Simulation summary

Calculations on tetragonal Zr3Al2O (P4/mbm) with DFT-r2SCAN yield a formation enthalpy of -1.15 eV per atom.
Calculations on cubic TmTl7 (Fm-3m) with DFT-r2SCAN yield a formation enthalpy of -0.09 eV per atom.
Calculations on tetragonal AgPN2 (I-42d) with DFT-HSE06 yield a formation enthalpy of -0.10 eV per atom.
Calculations on orthorhombic NaLiTe (Pnma) with PBE0 yield a formation enthalpy of -1.15 eV per atom.
Calculations on monoclinic TlCu2Se3 (Cc) with DFT-HSE06 yield a formation enthalpy of -0.25 eV per atom.
Calculations on monoclinic InSe2 (C2/m) with r2SCAN+rVV10 yield a formation enthalpy of -0.51 eV per atom.
With DFT (LDA), we obtain for orthorhombic HfCrSi (Pnma) a formation enthalpy of -0.63 eV per atom.
Measurements on Ga2S3 (Cc) find a formation enthalpy of -122.8 kcal/mol (298 K). Calculations on alpha′-gallium(III) sulfide (Cc) with r2SCAN+rVV10 yield a formation enthalpy of -0.82 eV per atom.
With DFT-PBEsol, we obtain for MnP-type tungsten phosphide a formation enthalpy of -0.47 eV per atom.
Experiment gives CdAs2 (I4122) a formation enthalpy of -17.6 kJ/mol (298.15 K). Calculations on CdAs2 (Pna21) with DFT-r2SCAN yield a formation enthalpy of -0.15 eV per atom.
With DFT-r2SCAN, we obtain for monoclinic Mn3Ga4 (C2/m) a formation enthalpy of -0.15 eV per atom.
With DFT-r2SCAN, we obtain for hexagonal Ba5Pa3O12 (P-62m) a formation enthalpy of -3.50 eV per atom.
Calculations on monoclinic CaReN3 (C2/c) with DFT-r2SCAN yield a formation enthalpy of -0.70 eV per atom.
Calculations on monoclinic Na4CoO3 (Cc) with r2SCAN+U yield a formation enthalpy of -1.42 eV per atom.
Calculations on hexagonal SrCu (P6_3/mmc) with optB86b-vdW yield a formation enthalpy of -0.12 eV per atom.
With DFT-r2SCAN, we obtain for trigonal Ni9SiSb2 (P-3m1) a formation enthalpy of -0.18 eV per atom.
Calculations on monoclinic CaYAlSiO6 (Pc) with DFT-r2SCAN yield a formation enthalpy of -3.36 eV per atom.
Calculations on K3I2Br (P-3m1) with DFT-r2SCAN yield a formation enthalpy of -1.80 eV per atom.
Calculations on tetragonal ordered Sr0.8Ca0.2O (I4/m) with DFT-r2SCAN yield a formation enthalpy of -3.01 eV per atom.
With DFT-r2SCAN, we obtain for Ti2TaC3 (Pnma) a formation enthalpy of -0.95 eV per atom.
As measured, Mn3Si (Fm-3m) has a formation enthalpy of -103 kJ/mol, or -0.268 eV/atom (298 K). With DFT-r2SCAN, we obtain for Heusler-type trimanganese silicide a formation enthalpy of -0.20 eV per atom.
Calculations on orthorhombic Sc3IrAg2 (Cmmm) with DFT-r2SCAN yield a formation enthalpy of -0.57 eV per atom.
Calculations on orthorhombic CaAg2SiSe4 (I222) with r2SCANh yield a formation enthalpy of -0.84 eV per atom.
Calculations on tetragonal Nd6Zn5 (I4/mmm) with DFT-r2SCAN yield a formation enthalpy of -0.31 eV per atom.
Calculations on triclinic Li3Hf2V3O10 (P-1) with r2SCAN+U yield a formation enthalpy of -2.85 eV per atom.
With DFT-r2SCAN, we obtain for monoclinic YCu2Te3 (C2/m) a formation enthalpy of -0.70 eV per atom.
With r2SCAN+rVV10, we obtain for orthorhombic Ba4P2O (Cmce) a formation enthalpy of -1.72 eV per atom.
As measured, Bi2WO6 (Pca21) has a formation enthalpy of -1441 kJ/mol (oxide-melt solution calorimetry). Calculations on Bi2WO6 (Pca21) with r2SCANh yield a formation enthalpy of -1.80 eV per atom.
Calculations on rhombohedral CuTaO3 (R-3c) with DFT-r2SCAN yield a formation enthalpy of -2.23 eV per atom.
When LiMoN2 (R3) is measured, the formation enthalpy is -390 kJ/mol (high-temperature calorimetry). Calculations on rhombohedral LiMoN2 (R3m) with DFT-r2SCAN yield a formation enthalpy of -0.62 eV per atom.
With DFT-r2SCAN, we obtain for Ca9Sn3O2 (P-3m1) a formation enthalpy of -1.44 eV per atom.
Calculations on A15 V3As (Pm-3n) with DFT-r2SCAN yield a formation enthalpy of -0.52 eV per atom.